Calculated properties

| crystal | symmetry | system | experiment | theory | remark | result |
|---|---|---|---|---|---|---|
| ZrICl | C2/m | Br atom occupying a Cl lattice site (Br_Cl), 12.5% Br doping | - | SCAN+rVV10 | - | theoretical maximum bandgap in the neighbourhood of the Fermi energy 0.610 eV; theoretical energy gap between occupied and unoccupied states 0.610 eV |
| Cs2ZnPo2 | C2/c | Ga atom occupying a Zn lattice site (Ga_Zn), substituted fraction x = 1/6 | - | DFT-HSE06 | - | theoretical maximum bandgap in the neighbourhood of the Fermi energy 1.335 eV; theoretical energy gap between occupied and unoccupied states 0.482 eV; total spin magnetic moment of the cell 1 μ_B; maximum local spin moment 0.188 μ_B |
| Pb2Sn3HgS6 | P1 | neutral S on the Sn site (S_Sn) (site 1 of 3), simulation box of 36 atoms | - | SCAN0 | - | theoretical maximum bandgap in the neighbourhood of the Fermi energy 1.396 eV; theoretical energy gap between occupied and unoccupied states 1.396 eV |
| CdHgSeTe | P2 | Li atom occupying a Hg lattice site (Li_Hg) (next to 2 Se and 2 Te), substituted fraction x = 1/6 | - | DFT-HSE06 | - | theoretical maximum bandgap in the neighbourhood of the Fermi energy 0.769 eV; theoretical energy gap between occupied and unoccupied states 0.000 eV |
| Sr3V2O8 | R-3m | Te substituting for V, 1 in 4 | undoped Sr3V2O8 (R-3m): band gap = 3.45 eV (powder, 295 K, UV-visible diffuse reflectance) | DFT-HSE06 | - | theoretical maximum bandgap in the neighbourhood of the Fermi energy 2.481 eV; theoretical energy gap between occupied and unoccupied states 0.000 eV |
| NaNiAsO4 | P-1 | - | - | DFT-HSE06 | - | theoretical maximum bandgap in the neighbourhood of the Fermi energy 4.529 eV; theoretical energy gap between occupied and unoccupied states 4.529 eV; maximum local spin moment 1.754 μ_B |
| β-CuCNS | R3m | Te atom occupying a S lattice site (Te_S), substituted fraction x = 1/8 | undoped CuCNS (beta, hexagonal (rhombohedral), R3m): band gap = 3.6 eV (powder, UV-visible absorption) | DFT-r2SCAN | - | theoretical maximum bandgap in the neighbourhood of the Fermi energy 2.239 eV; theoretical energy gap between occupied and unoccupied states 2.239 eV |
| Sn3Si13 | Cm | neutral Li interstitial, 32-atom cell | - | r2SCAN+rVV10 | - | theoretical maximum bandgap in the neighbourhood of the Fermi energy 0.344 eV; theoretical energy gap between occupied and unoccupied states 0.000 eV |
| Sb2Te3 | - | Pb substituting for Sb in a sheet, 5.56% Pb | - | DFT-r2SCAN | - | theoretical maximum bandgap in the neighbourhood of the Fermi energy 0.903 eV; theoretical energy gap between occupied and unoccupied states 0.000 eV |
| cobalt(II) fluorosulfate | P-3 | neutral S self-interstitial (S_i), simulation box of 33 atoms | - | DFT-HSE06 | - | theoretical maximum bandgap in the neighbourhood of the Fermi energy 4.485 eV; theoretical energy gap between occupied and unoccupied states 4.485 eV; total spin magnetic moment of the cell 9 μ_B; maximum local spin moment 2.715 μ_B |
| LiTiNO | Pmmn | neutral Li on the Ti site (Li_Ti), simulation box of 32 atoms | - | DD-r2SCANH | doubtful: a missing or small moment may come from starting with too little spin, or none | theoretical maximum bandgap in the neighbourhood of the Fermi energy 1.961 eV; total spin magnetic moment of the cell 0.000 μ_B; maximum local spin moment 0.000 μ_B |
| CdZnSnSe4 | I-4 | - | - | HISS | - | theoretical maximum bandgap in the neighbourhood of the Fermi energy 2.216 eV; theoretical energy gap between occupied and unoccupied states 2.216 eV |
| wolframite-type gallium orthotantalate | P2/c | Rh atom occupying a Ta lattice site (Rh_Ta), substituted fraction x = 1/4 | undoped GaTaO4 (P2/c): band gap = 4.61 eV (powder, diffuse reflectance) | DFT-r2SCAN | - | theoretical maximum bandgap in the neighbourhood of the Fermi energy 1.690 eV; theoretical energy gap between occupied and unoccupied states 0.000 eV |
| CuAu-type copper indium disulfide | - | Cr atom occupying an In lattice site (Cr_In), substituted fraction x = 1/8 | undoped CuInS2 (phase not stated): band gap = 1.55 eV (77 K) | DFT-HSE06 | - | theoretical maximum bandgap in the neighbourhood of the Fermi energy 0.611 eV; theoretical energy gap between occupied and unoccupied states 0.611 eV; total spin magnetic moment of the cell 3 μ_B; maximum local spin moment 3.173 μ_B |
| CdI2-type silicon(IV) sulfide | - | Br atom occupying a S lattice site (Br_S), substituted fraction x = 1/36 | - | HSE06+D3(BJ) | - | theoretical maximum bandgap in the neighbourhood of the Fermi energy 2.160 eV; theoretical energy gap between occupied and unoccupied states 0.000 eV |
| RbNbCl6 | R-3m | Se substituting for Cl, 1 in 24 | - | DFT-PBEsol | - | theoretical maximum bandgap in the neighbourhood of the Fermi energy 0.669 eV; theoretical energy gap between occupied and unoccupied states 0.669 eV |
| Rb2ThPbS4 | P2/m | Sr atom occupying a Pb lattice site (Sr_Pb), substituted fraction x = 1/4 | - | DFT-r2SCAN | - | theoretical maximum bandgap in the neighbourhood of the Fermi energy 2.348 eV; theoretical energy gap between occupied and unoccupied states 2.348 eV |
| HfTiPt2Se8 | C2 | neutral Hf-on-Pt antisite (site 2 of 2), 36-atom cell | - | r2SCAN+D3(BJ) | - | theoretical maximum bandgap in the neighbourhood of the Fermi energy 0.731 eV; theoretical energy gap between occupied and unoccupied states 0.731 eV |
| CsMg4PAs2 | P4/mmm | Sn atom occupying a P lattice site (Sn_P), substituted fraction x = 1/4 | - | DFT-HSE06 | - | theoretical maximum bandgap in the neighbourhood of the Fermi energy 1.201 eV; theoretical energy gap between occupied and unoccupied states 0.000 eV; total spin magnetic moment of the cell 1 μ_B; maximum local spin moment 0.215 μ_B |
| cubic diindium trioxide | - | - | band gap = 2.8 eV (indirect) | r2SCAN+D3(BJ)-ATM | - | theoretical maximum bandgap in the neighbourhood of the Fermi energy 1.700 eV; theoretical energy gap between occupied and unoccupied states 1.700 eV |
| FrTl2F7 | Cmmm | neutral Tl vacancy defect (Vac_Tl), simulation box of 30 atoms | - | HLE16 | doubtful | theoretical maximum bandgap in the neighbourhood of the Fermi energy 1.386 eV |
| K4ZnBi2 | C2221 | Sb atom occupying a Bi lattice site (Sb_Bi), substituted fraction x = 1/8 | - | r2SCANh | - | theoretical maximum bandgap in the neighbourhood of the Fermi energy 1.253 eV; theoretical energy gap between occupied and unoccupied states 1.253 eV |
| bismuth cuprate | P4/ncc | Si atom occupying a Cu lattice site (Si_Cu), substituted fraction x = 1/4 | Bi2CuO4 (P4/ncc): band gap = 1.8 eV (p-type) | DFT-HSE06 | not the ground state; doubtful | theoretical maximum bandgap in the neighbourhood of the Fermi energy 1.332 eV |
| In4Ga3P3As4 | Cm | neutral P on the Ga site (P_Ga) (site 1 of 3), simulation box of 42 atoms | - | DFT-HSE06 | - | theoretical maximum bandgap in the neighbourhood of the Fermi energy 0.435 eV; theoretical energy gap between occupied and unoccupied states 0.435 eV; total spin magnetic moment of the cell 0.000 μ_B; maximum local spin moment 0.000 μ_B |